First-principles data

1. rhombohedral PbCd6S7 [R3m]: HSE calculated bandgap 2.10 eV
2. LaCuSO [R3m]: SOGGA11-X calculated bandgap 5.27 eV; vs measured: LaCuSO (tetragonal, P4/nmm): band gap = 3.14 eV (direct)
3. rhombohedral NaCdF3 [R3c], -1% strain applied along the [11-20] axis: HSE calculated bandgap 5.53 eV
4. cubic Hf4Se [Pm-3m]: r²SCAN calculated bandgap 0.00 eV
5. orthorhombic Mo2WSnS8 [Amm2]: HSE06+D3(BJ) calculated bandgap 0.00 eV
6. trigonal CaCu2Te2 [P-3m1]: HSE12s calculated bandgap 2.02 eV
7. trigonal LaSnTe3 [P-31m]: revM06 calculated bandgap 2.41 eV
8. orthorhombic Ti4Mn2Rh4Au2Al3Ga [Fmm2], +1.5% strain applied along the [010] axis: HSE calculated bandgap 0.00 eV
9. P [R-3m], +1.2% uniaxial strain along [0001]: TASK calculated bandgap 3.77 eV; vs measured: unstrained P (black phosphorus (orthorhombic), Cmce): band gap = 0.33 eV (4.4 K, scanning tunneling spectroscopy)
10. monoclinic Sn3ZrS4Se4 [P2/m]: HSE06+D3(BJ) calculated bandgap 0.92 eV
11. spinel zinc gallate, +1.5% biaxial (001) strain at constant perpendicular cell length: HSE calculated bandgap 4.10 eV
12. ilmenite-type zinc metagermanate, shear strain of +2.25% between the [0001] and [1-100] directions: GLLB-SC calculated bandgap 4.54 eV
13. Zr5SSe9 [P3m1], -3% biaxial strain in the (0001) plane: HSE06+D3 calculated bandgap 0.50 eV
14. orthorhombic HfV5 [Cmmm]: HSE calculated bandgap 0.00 eV
15. monoclinic In2Al10AsP7Sb4 [Cm], in the unit cell of Ga2Al10AsP7Sb4: HSE calculated bandgap 0.76 eV
16. SrY2S3 [P-3m1], started as P-3m1 (form 1): HSEsol calculated bandgap 0.00 eV